zinc-blende CdTe (F-43m) by PBEsol, Reuss's bound at 300 K, on the crystal relaxed again in that => incompressibility 40 GPa [experiment: bulk modulus 42.9 GPa]
demicheleite-(Br) (bismuth sulfobromide) (No. 62), based on the r²SCAN-rVV10 crystal structure by r²SCAN+rVV10 with independent particles and HSE06's gap, where absorption reaches 1 per μm (remark: by direct transitions alone, 0.16 eV above the indirect gap) => computed opt. band gap 2.83 eV [experiment: optical gap 1.96 eV (optical absorption)]
defect chalcopyrite HgIn2Te4, based on the r²SCAN-rVV10 crystal structure by B3LYP => computed band gap 1.55 eV [experiment: band gap 0.86 eV]
CdI2-type vanadium(II) chloride by DFT (r2SCAN) => computed band gap 2.53 eV
diniobium carbide (No. 62) by revTPSS => unit-cell edge length a 10.915 Å, lattice constant b 3.080 Å, c lattice constant 4.966 Å
RhGa3 (No. 136) by B3LYP => unit-cell edge length a 6.568 Å, c lattice constant 6.776 Å [experiment: a = 6.481, c = 6.527 Å (powder XRD)]
kosmochlor (NaCrSi2O6) by r²SCAN+U => shear modulus (isotropic average) 80.2 GPa, E_iso 200 GPa, Poisson coefficient ν in the isotropic approximation 0.249, elastic stiffness coefficient c11 231 GPa, elastic stiffness coefficient c12 93.4 GPa, elastic stiffness coefficient c13 59.8 GPa
orthorhombic lithium thioindate by RPBE => unit-cell edge length a 7.082 Å, lattice constant b 8.286 Å, c lattice constant 6.674 Å [experiment: a = 6.874, b = 8.033, c = 6.462 Å (orthorhombic wurtzite-type (beta-NaFeO2 type), Pna21 setting, X-ray diffraction, on the paper's own axes)]
Gd2O3 (Ia-3) by DFT (PBEsol) => Gd spin moment 6.78 Bohr magnetons
GdSi (Pnma) by r²SCANh => unit-cell edge length a 7.944 Å, lattice constant b 3.883 Å, c lattice constant 5.788 Å [experiment: a = 7.973, b = 3.858, c = 5.753 Å (diffraction, on the paper's own axes)]
L12 ScPt3 by MS2 => formation enthalpy -1.06 eV atom⁻¹ [experiment: formation enthalpy -380 kJ/mol, or -0.98 eV/atom]
β-gallium(II) sulfide (No. 194), based on the r²SCAN-rVV10 crystal structure by G₀W₀@HSE06 => computed direct gap E_g^dir 3.33 eV [experiment: smallest direct gap 2.92 eV (modulated reflectance at room temperature)]
α-PbAlO(BO3) by r²SCANh => incompressibility 90 GPa
layered perovskite distrontium ruthenate by vdW-DF3-opt2 => speed of sound for longitudinal waves 6.31 km s⁻¹, transverse sound speed c_T 3.42 km s⁻¹, Debye temp. 476 K [experiment: Debye temperature 465 K (300 K, from elastic constants by resonant ultrasound spectroscopy)]
CeRu2Si2 (I4/mmm) by OFR2 => incompressibility 156 GPa
ytterbium titanate (No. 227) by hybrid DFT (HSE06) => elastic stiffness coefficient c33 381 GPa, elastic stiffness coefficient c44 105 GPa, elastic stiffness coefficient c66 105 GPa